Simulation summary

- tetragonal TiCo2Al in P4/mmm: PBEsol volume 12 Å³ per atom
- tetragonal BaNi2AsBi in I4mm: PBE density of states within about 0.2 eV of the Fermi level 0.718 states/eV per atom
- orthorhombic SnGeO2S2 in Cmmm: PBE+D3 (remark: doubtful: it includes the strain energy of another functional's geometry) formation energy -0.7 eV per atom
- rock-salt lithium chloride, -1% (001) biaxial strain: r²SCAN+D3(BJ) energy relative to the unstrained cell 1.019 meV/atom, mean in-plane stress, positive in tension -0.880 GPa
- Ag2CoSb in Fm-3m: r²SCAN+rVV10 (remark: not the ground state) density of states within about 0.2 eV of the Fermi level 0.248 states/eV per atom, mean Fermi velocity 5.473 10⁵ m/s, spin polarisation near the Fermi level 12.20 %, largest spin moment on one atom 1.954 μB
- tetragonal BaTiO3 in P4mm, +0.8% biaxial strain in the (110) plane: r²SCAN volume 13 Å³ per atom [lab value: unstrained BaTiO3 (P4mm): volume = 12.86 Å³/atom (diffraction)]
- La2FeAlO6 in Fm-3m, at 6 GPa: PBE+U net magnetic moment 0.5 μB per atom
- tetragonal Sc3Si2N3O4 in I-4m2: PBEsol mean electron effective mass 0.67 electron masses
- orthorhombic WCoSi in Amm2: PBE formation energy -0.3 eV per atom
- zinc aluminate spinel, -2.4% (001) biaxial strain, out-of-plane dimension fixed: PBE (remark: doubtful: the differences between the cells may be largely numerical noise or rounding) hole mass (harmonic mean over directions) 0.912 m_e
- rhombohedral Ga2NSb in R3m, lattice parameters set to Ga2NAs values: PBE mean distance to the nearest neighbour 2.101 Å, mean distance from the Sb site to its 4 nearest neighbours 2.509 Å
- monoclinic GaAlBN3 in Cm, at p = 4 GPa: rev-vdW-DF2 mean electron effective mass 0.61 electron masses
- trigonal ScTiN2 in P-3m1: PBEsol density of states within about 0.4 eV of the Fermi level 0.258 states/eV per atom, energy relative to the P3m1 order 12.98 meV/atom
- scheelite SrWO4 in I41/a, at 7.5 GPa: PBEsol (remark: doubtful) mean electron effective mass 3.50 electron masses
- tetragonal NiSe (nickel(II) selenide) in P4_2/mmc, uniaxially strained by -1.5% along [001]: LDA+SOC theoretical band gap 0.0 eV
- monoclinic Hf2ZrTiN4 in P2/m: PBEsol volume 11 Å³ per atom
- monoclinic TaW7 in C2/m, -1.5% (001) biaxial strain: PBEsol lattice constant a 10.35 Å, lattice constant b 8.822 Å, lattice constant c 2.783 Å, density 19.48 g/cm³, mean distance to the nearest neighbour 2.691 Å, shortest distance from W to its first shell of neighbours 2.684 Å
- hexagonal SrMnO3 (strontium manganese trioxide) in P6_3/mmc, non-spin-polarized: PBE lattice constant a 5.449 Å, lattice constant c 4.734 Å, density 5.198 g/cm³, mean distance to the nearest neighbour 2.051 Å
- cubic MgCr4O8 in F-43m, ferromagnetic: revPBE net magnetic moment 0.8 μB per atom
- CaFe2P2 in I4/mmm: PBE+D2 density of states within about 0.2 eV of the Fermi level 0.407 states/eV per atom
- orthorhombic EuNi2Al3 in Cmcm: PBE+U largest spin moment on one atom 6.730 μB
- trigonal ordered In0.25Ga0.75Te in P3m1: HSE06 theoretical smallest direct gap 0.822 eV
- tetragonal Ca2AlTaO6 in I4/m: GW (G0W0 from PBEsol) theoretical smallest direct gap 6.131 eV
- cubic calcium hafnium oxide: LDA mean electron effective mass 0.47 electron masses
- orthorhombic Hf4CO3 in Pmmm: LDA theoretical band gap 0.0 eV
- face-centered cubic gold: rSCAN volume 18 Å³ per atom [lab value: volume = 16.88 Å³/atom (293 K, diffraction)]
- monoclinic ScInBN3 in C2/m: LDA (remark: doubtful: the gap is so narrow that the bands may be crossed or inverted) theoretical smallest direct gap 0.017 eV
- monoclinic InGa3Al2As6 in C2, [001]–[010] shear strain: +3.6%: HSE06@PBE theoretical band gap 1.0 eV
- Cd2P2O7 in C2/m: PBE formation energy -1.9 eV per atom
- trigonal HfSSe in P3m1: PBE+D3(BJ) static dielectric constant 35 [lab value: HfSSe (CdI2 type, P-3m1): static permittivity = 37 (in the basal plane, 298 K, from oscillator fit to reflectance, infrared reflectance)]
- monoclinic RuNi3GeSi3 in Pm: PBEsol density 7.185 g/cm³, mean distance to the nearest neighbour 2.319 Å, lattice constant a 5.424 Å, lattice constant b 3.076 Å, lattice constant c 6.013 Å, β of the conventional cell 90.15 °
- MnP-type FeP in Pnma, +1% biaxial strain in the (010) plane: PBEsol longest distance from P to its first shell of neighbours 2.588 Å, strain normal to the (010) plane -0.933 %